Formula & Symmetry & Case & expt. & Functional & Result \\
\hline
VSnSe4 & P3m1 & -2% biaxial strain in the (0001) plane & - & PBE+D3(BJ) & length of lattice vector a 3.571 angstrom; c 12.06 angstrom; density 6.053 g/cm3; average nearest-neighbor distance 2.596 angstrom; shortest bond length from Se to its first coordination sphere 2.527 angstrom; distance from Se to its farthest first-shell neighbor 2.665 angstrom \\
wurtzite GaN & P63mc & +3% biaxial strain in the (0001) plane & unstrained GaN (P63mc): volume 11.52 Å³/atom (diffraction) & RPBE+D3 & cell volume per atom 12.6 Å^3/atom \\